{"formula": "Ba3CoC4", "sg": "C2/m", "xc": "HSE06 hybrid DFT", "N(E) within ~0.2 eV of EF [states/eV per atom]": 0.270}
{"formula": "BaCaPbSe4Sr", "sg": "P-1, triclinic", "case": "P2/m order", "xc": "HSE06 hybrid DFT", "calculated electronic band gap [eV]": 2.8}
{"formula": "C4H7I2NS2", "sg": "Cc", "xc": "HSE06 hybrid DFT", "calculated min. direct gap [eV]": 3.314, "orientationally averaged effective hole mass (harmonic average) [m_e]": 4.319}
{"formula": "plutonium cobalt silicide PuCo2Si2", "sg": "Fmmm, orthorhombic", "case": "+2.25% uniaxial strain along [100], other dimensions held", "xc": "DFT (PBEsol)", "total magnetic moment per atom [μB/atom]": 0.0}
{"formula": "intermetallic Ba2Au6MgTl5", "sg": "Pm, monoclinic", "xc": "DFT (PBEsol)", "calculated electronic band gap [eV]": 0.0}
{"formula": "zinc titanium telluride ZnTi2Te4", "sg": "C2/m, monoclinic", "xc": "N12", "N(E) within ~0.2 eV of EF [states/eV per atom]": 0.741}
{"formula": "Pb4SeSn4Te7", "sg": "R3m, rhombohedral", "xc": "MACE-MPA-0 (machine-learned potential)", "bulk modulus B0 [GPa]": 38}
{"formula": "Fe", "sg": "Fm-3m", "xc": "r2SCAN meta-GGA", "remark": "doubtful", "total magnetic moment per atom [μB/atom]": 2.8, "expt.": "Fe (cubic): saturation moment per atom 2.22 μB (low temperature)"}
{"formula": "ClI3Ti", "sg": "P6_3mc, hexagonal", "xc": "r²SCANh", "calculated electronic band gap [eV]": 2.8}
{"formula": "bismuth nickel gallium oxide BiNi2GaO6", "sg": "R3, rhombohedral", "xc": "r2SCAN meta-GGA", "elastic modulus C44 [GPa]": 68.13, "highest spin moment of any atom [μB]": 1.548, "VRH Poisson's ratio": 0.314, "isotropic aggregate VP [km s⁻¹]": 5.848, "polycrystalline transverse sound velocity [km s⁻¹]": 3.045, "Debye temperature (elastic) [K]": 461.7}
{"formula": "intermetallic Co4Pd3Ni3", "sg": "P3m1, trigonal", "case": "+1% uniaxial strain along [11-20]", "xc": "HSE06 hybrid DFT", "calculated electronic band gap [eV]": 0.0}
{"formula": "tin bismuth oxide SnBi3O7", "sg": "C222_1, orthorhombic", "xc": "optB88-vdW", "remark": "doubtful: the average over energy may be far from the value at the Fermi level itself, and can even change the other way", "N(E) within ~0.4 eV of EF [states/eV per atom]": 0.306}
{"formula": "AgAlS2", "sg": "Amm2", "case": "on the lattice of AgAlSe2", "xc": "r²SCAN+D4", "remark": "doubtful: a control may not isolate what it is meant to, or may not be quite as described", "median optical transition energy [eV]": 5.956}
{"formula": "MgScNO", "sg": "Pbcm", "case": "at 6 GPa", "xc": "HSE06 hybrid DFT", "remark": "doubtful", "orientationally averaged effective hole mass (harmonic average) [m_e]": 0.492}
{"formula": "GdRhGa", "sg": "P-62m", "case": "on the lattice of LaRhGa", "xc": "BEEF-vdW", "total magnetic moment per atom [μB/atom]": 2.4}
{"formula": "C6H8FNO2", "sg": "P4_1, tetragonal", "xc": "rVV10", "calculated min. direct gap [eV]": 5.232}
{"formula": "intermetallic TaNb2Al12", "sg": "Cm, monoclinic", "xc": "r2SCAN meta-GGA", "N(E) within ~0.4 eV of EF [states/eV per atom]": 0.386}
{"formula": "cobalt nickel vanadium sulfide Co4NiVS8", "sg": "R3m, rhombohedral", "xc": "DFT (PBEsol)", "total magnetic moment per atom [μB/atom]": 0.1}
{"formula": "Sc3CoAg2", "sg": "P4/mmm", "xc": "DFT (PBEsol)", "volume [Å³ per atom]": 18}
{"formula": "intermetallic RuNi2Pt2Pd", "sg": "I4mm, tetragonal", "xc": "r2SCAN meta-GGA", "N(E) within ~0.4 eV of EF [states/eV per atom]": 1.181, "spin polarization ratio near the Fermi energy [%]": -30.46, "highest spin moment of any atom [μB]": 0.914}
{"formula": "Al2FeIr2MnTi2", "sg": "P-4m2, tetragonal", "xc": "DFT (PBEsol)", "bulk modulus B0 [GPa]": 227}
{"formula": "Ti2Nb2C3", "sg": "C2/m", "xc": "r2SCAN meta-GGA", "average Ti-site bond length (5 nearest neighbors) [Å]": 2.174}
{"formula": "titanium gallium carbide Ti6Ga2C", "sg": "Fm-3m, cubic", "xc": "MACE-MPA-0 (machine-learned potential)", "G_Hill [GPa]": 54.65, "E_VRH [GPa]": 145.0, "elastic modulus C11 [GPa]": 169.9, "elastic modulus C12 [GPa]": 124.1, "elastic modulus C44 [GPa]": 96.47, "VRH Poisson's ratio": 0.327}
{"formula": "C4H9N", "sg": "P21/c", "case": "+4.5% shear strain between [100] and [010]", "xc": "r²SCAN+rVV10", "remark": "doubtful: the cell may not be fully relaxed", "orientationally averaged effective hole mass (harmonic average) [m_e]": 2.985}
{"formula": "BaCaNbO6Ta", "sg": "F-43m, cubic", "xc": "SCAN+rVV10", "heat of formation [eV/atom]": -3.1}
{"formula": "Cd8S6SeTe", "sg": "Pm, monoclinic", "xc": "Stillinger-Weber (force field)", "minimum optical phonon frequency ω_min at the Γ point (imaginary modes negative) [cm⁻¹]": 78.60}
{"formula": "B4HfN4Sn7", "sg": "Cm, monoclinic", "xc": "DFT (PBEsol)", "volume [Å³ per atom]": 16}
{"formula": "C26H8F4N4S2", "sg": "P21/c", "case": "at 1 GPa", "xc": "DFT-LDA", "remark": "doubtful: the gap is so narrow that the bands may be inverted", "orientationally averaged effective hole mass (harmonic average) [m_e]": 3.792}
{"formula": "Sn2HfS4Se2", "sg": "C2/m", "xc": "r²SCAN+D3(BJ)", "calculated electronic band gap [eV]": 0.6}
{"formula": "scandium niobium oxide ScNbO4", "sg": "Cmmm, orthorhombic", "xc": "GW (G0W0 from r²SCAN)", "calculated electronic band gap [eV]": 3.6, "expt.": "ScNbO4 (monoclinic wolframite-type, P2/c): band gap 4.8 eV (powder, UV-vis diffuse reflectance)"}
{"formula": "C3Si2Ta", "sg": "P3m1, trigonal", "case": "at 6 GPa", "xc": "revTPSS", "N(E) within ~0.4 eV of EF [states/eV per atom]": 0.209}
{"formula": "lanthanum zirconium oxide La2Zr2O7", "sg": "Fd-3m, cubic", "case": "-1% biaxial strain in the (001) plane", "xc": "HSE06 hybrid DFT", "calculated electronic band gap [eV]": 5.6}